DFT results

With PBEsol, we obtain for tetragonal RuPtCoAl$_3$ (P4mm, tetragonal) (ε$_{biax}$ = -3% in the (001) plane) a lattice constant a of 2.898 Å, a lattice constant c of 8.930 Å, a density of 9.657 g/cm³, a mean distance to the nearest neighbour of 2.492 Å, a shortest distance from Co to its first shell of neighbours of 2.427 Å and a longest distance from Co to its first shell of neighbours of 2.924 Å.

With r2SCAN, we obtain for rhombohedral Co$_2$NiPt$_2$ (R3m, rhombohedral) a net moment of 1.14 μB/atom.

Calculations on tetragonal Sc$_2$MnAg (P4/mmm, tetragonal) with TM yield a density of states within about 0.2 eV of the Fermi level of 0.923 states/eV per atom, a mean Fermi velocity of 3.003 10⁵ m/s, a spin polarisation near the Fermi level of -47.65 % and a largest spin moment on one atom of 1.471 μB.

With LAK, we obtain for hexagonal ZrCu$_2$Sn (P6$_3$/mmc, hexagonal) a density of states within about 0.2 eV of the Fermi level of 0.207 states/eV per atom.

With vdW-DF2, we obtain for HfZr7Si8 (Cm) (remark: doubtful: it includes the strain energy of another functional's geometry) an energy of formation of -0.60 eV/atom.

Calculations on cubic Nb$_7$Ni (Im-3m, cubic) (in the V$_7$Ni lattice) with r2SCAN yield a bulk modulus of 467 GPa.

With LDA, we obtain for tetragonal Ga$_3$Al$_2$P$_2$Sb$_3$ (I-4m2, tetragonal) a calculated smallest direct gap of 0.235 eV.

Calculations on Co2NiAl5 (I4mm) (+1.2% uniaxial strain along [100]) with EAM (force field) yield a volume of 12.4 Å³/atom.

With revPBE0, we obtain for orthorhombic BaAg$_2$SiO$_3$Se (Cmm2, orthorhombic) (+2% equibiaxial strain in (100), other strain components zero) a calculated smallest direct gap of 2.306 eV.

Calculations on rhombohedral KAuC$_2$N$_2$ (R-3m, rhombohedral) with MS2 yield a hole mass (harmonic mean over directions) of 3.214 m_e.

With HSE06, we obtain for trigonal InAl$_5$P$_2$As$_4$ (P3m1, trigonal) (ε$_{biax}$ = -0.5% in the (0001) plane) a strain normal to the (0001) plane of 0.249 %.

With r2SCAN, we obtain for tetragonal PtRh$_4$ (I4/m, tetragonal) an elastic constant C33 of 432.2 GPa, an elastic constant C44 of 179.1 GPa, a Poisson's ratio (Hill average) of 0.275, a longitudinal speed of sound in a polycrystal of 5.778 km/s, a transverse speed of sound in a polycrystal of 3.222 km/s and an elastic Debye temperature of 442.8 K.

With PBEsol, we obtain for Sr2PdAg (Fm-3m) an energy of formation of -0.35 eV/atom.

Calculations on tetragonal Ca$_2$Ir$_4$LiSi$_3$ (P-4m2, tetragonal) with PBEsol (remark: without LO-TO splitting) yield a top optical phonon of 465 cm-1.

With r2SCAN+D3(BJ), we obtain for hexagonal Xe (P6$_3$/mmc, hexagonal) a volume of 61.2 Å³/atom.

Calculations on ScAl3BN5 (Cm) with RPA@r2SCAN yield an energy of formation of -1.29 eV/atom.

Calculations on cubic Pd$_3$Ga$_7$ (Im-3m, cubic) with LAK (remark: doubtful) yield a density of states within about 0.4 eV of the Fermi level of 0.248 states/eV per atom.

With N12, we obtain for open-framework Si (Si24) (shear strain of +3.38% between the [010] and [100] directions) an energy relative to the unstrained cell of 3.668 meV/atom and a shear stress of 1.683 GPa.

With PBEsol+DMFT, we obtain for tetragonal Cu$_2$ZnVS$_4$ (I-4, tetragonal) (in the Cu$_2$ZnSnS$_4$ lattice) a largest lasting moment of a d shell in the paramagnet of 1.387 μB, a largest instantaneous moment of a d shell of 2.127 μB and a mass enhancement of the quasiparticles of 2.558.

With HSE06+D3, we obtain for tetragonal HfPtO$_4$ (I4$_1$md, tetragonal) a volume of 11.6 Å³/atom.

Calculations on hexagonal TlF (P6$_3$/mmc, hexagonal) with M05-2X yield a calculated smallest direct gap of 6.269 eV.

With vdW-DF, we obtain for 6H-ZnS a volume of 21.7 Å³/atom. When ZnS (4-layer polytype, P63mc) is measured, the volume is 19.81 Å³/atom (diffraction).

Calculations on tetragonal CuAl$_2$PSe$_2$ (I-4m2, tetragonal) with revTPSS (remark: doubtful: it includes the strain energy of another functional's geometry) yield an energy of formation of -0.56 eV/atom.

Calculations on tetragonal Sr$_2$CuNiO$_3$Se (P4/nmm, tetragonal) with PBEsol+SOC yield a net moment of 0.15 μB/atom.